Computed values

Crystal & Symmetry & System & expt. & Theory & Remark & Result \\
\hline
Ni3Sn4 & C2/m & - & shear modulus 50 GPa (293 K, from Young's modulus and Poisson's ratio measured in compression), Young's modulus 148 GPa (nanoindentation) & r2SCAN & - & isotropic modulus of rigidity 55.2 GPa; isotropic modulus of elasticity E 142 GPa; C12 71.2 GPa; C13 70.8 GPa; C33 185 GPa; C44 68.0 GPa \\
anatase TiO2 & I41/amd & - & formation enthalpy -224.6 kcal/mol (anatase, 298 K) & vdW-DF3-opt2 & - & heat of formation -3.26 eV/atom \\
AlBr3 (aluminum tribromide) & P2_1/c & - & - & B3LYP & it relaxed far from the starting structure & cell parameter a 10.262 Å; unit-cell parameter b 11.713 Å; unit cell dimension c 15.910 Å; beta 93.41 deg \\
orthorhombic tantalum(V) nitride & - & on the r2SCAN structure & - & evGW0 & - & calculated smallest direct band-gap energy Eg,dir 2.52 eV \\
BiO(IO3) (bismuth oxide iodate) & Pca2_1 & - & - & LAK & - & heat of formation -0.86 eV/atom \\
CaTi2O4-type magnesium chromite & - & - & MgCr2O4 (Fd-3m): band gap 3.47 eV (nanostructure, UV-vis absorbance) & revPBE+D3 & - & calculated smallest direct band-gap energy Eg,dir 1.61 eV \\
chalcopyrite silver aluminium sulfide & - & - & a = 5.707, c = 10.28 Å (chalcopyrite, 298 K) & r2SCAN0 & - & cell parameter a 5.737 Å; unit cell dimension c 10.301 Å \\
rock-salt vanadium monoxide & Fm-3m & on the r2SCAN+U structure & - & CAM-B3LYP & - & calculated bandgap 6.82 eV \\
Ag7PbP3S12 & P2_1/c & - & - & rev-vdW-DF2 & - & cell parameter a 10.832 Å; unit-cell parameter b 9.804 Å; unit cell dimension c 21.253 Å; beta 118.98 deg \\
tetragonal barium acetylide & - & - & a = 4.4, c = 7.04 Å (CaC2 type) & rVV10 & - & cell parameter a 4.371 Å; unit cell dimension c 7.231 Å \\
defect chalcopyrite CdGa2S4 & I-4 & - & a = 5.56 Å (defect chalcopyrite, 298 K) & revPBE & - & cell parameter a 5.723 Å; unit cell dimension c 10.474 Å \\
pyrite-type platinum diantimonide & Pa-3 & - & formation enthalpy -159.6 kJ/mol (powder, high-temperature direct synthesis calorimetry) & r2SCAN, corrected for spin-orbit coupling & - & heat of formation -0.52 eV/atom \\
cubic Laves phase YFe2 & - & - & a = 7.36 Å & revTPSS & - & cell parameter a 7.187 Å \\
delta-cesium lead triiodide & - & - & formation enthalpy -538.9 kJ/mol, or -1.117 eV/atom (solution calorimetry in DMSO) & B3LYP & - & heat of formation -1.21 eV/atom \\
AlN (aluminum nitride) & F-43m & - & zone-centre TO phonon 655 cm⁻¹ (zincblende) & PET-OMat, harmonic, on a structure that the potential relaxed and DFT didn't & - & TO phonon frequency at Γ 635 cm^-1 \\
perovskite potassium trifluorozincate & Pm-3m & - & - & r2SCAN & - & heat of formation -2.84 eV/atom \\
schafarzikite (FeSb2O4) & - & - & - & r2SCAN+D4 & - & calculated bandgap 0.15 eV \\
TiOCl (titanium(III) oxychloride) & Pmmn & - & volume 17.14 Å³/atom (diffraction) & vdW-DF2 & - & average volume per atom 18.1 Å³ per atom \\
spinel MnFe2O4 & Fd-3m & - & saturation moment per atom 0.659 μB (spinel, polycrystal, 4.1 K, slowly cooled and annealed) & vdW-DF2 & - & net magnetization 0.71 Bohr magnetons per atom \\
alpha-molybdenum disilicide & - & - & volume 13.42 Å³/atom (diffraction) & PET-OMATPES (a learned potential that was trained on r2SCAN), at its own relaxed structure and not DFT's & - & average volume per atom 13.4 Å³ per atom \\
europium iron garnet (Eu3Fe5O12) & - & - & shear modulus 74.5 GPa (garnet, 298 K, Hill average of single-crystal stiffnesses), Young's modulus 192.6 GPa (garnet, 298 K, Hill average of single-crystal stiffnesses), Poisson's ratio 0.293 (garnet, 298 K, Hill average of single-crystal stiffnesses), C11 251 GPa (garnet), C12 107 GPa (garnet, single crystal, 300 K) & PBE+U & - & isotropic modulus of rigidity 63.7 GPa; isotropic modulus of elasticity E 165 GPa; polycrystalline Poisson's ratio ν 0.292; C11 222 GPa; C12 86.8 GPa; C13 86.8 GPa \\
M-type hexaferrite PbFe12O19 & - & - & a = 5.877, c = 23.02 Å (M-type hexagonal ferrite) & revPBE & - & cell parameter a 5.920 Å; unit cell dimension c 23.379 Å \\
rock-salt NaCl & Fm-3m & - & longitudinal speed of sound 4.5 km/s (halite, isotropic polycrystalline average), transverse speed of sound 2.607 km/s (295 K, Voigt-Reuss-Hill average of measured elastic constants), Debye temperature 280 K (halite) & vdW-DF3-opt2 & - & longitudinal velocity of sound 4.74 km/s; transverse sound velocity vt 2.75 km/s; Debye temperature 322 K \\
alpha-cesium antimony chloride & P321 & - & volume 33.68 Å³/atom (diffraction) & r2SCAN+D4 & - & average volume per atom 33.0 Å³ per atom \\